Measurements on unstrained P2Se5 (P21/c) find a volume of 26.97 Å³/atom (295 K, diffraction). Calculations on P2Se5 (Fdd2) (-1.2% isotropic strain within the (100) plane) with GGA-PBEsol yield a volume of 27.3 Å³ per atom.
As measured, unstrained K2GeF6 (P-3m1) has a = 5.62, c = 4.65 Å (X-ray diffraction) and a density of 3.32 g/cm³. With GGA-PBEsol, we obtain for trigonal K2GeF6 (uniaxially strained by -1% along [0001]) a lattice constant a of 5.639 Å, a lattice constant c of 4.597 Å, a density of 3.474 g/cm³, a mean distance to the nearest neighbour of 2.043 Å, a shortest distance from F to its first shell of neighbours of 1.820 Å and a longest distance from F to its first shell of neighbours of 1.820 Å.
With LDA, we obtain for SrCu2Sb2 (P-4m2) a density of states within about 0.2 eV of the Fermi level of 0.343 states/eV per atom.
With r²SCAN, we obtain for Li3Ni2VO6 (C2/m) a largest spin moment on one atom of 1.520 μB.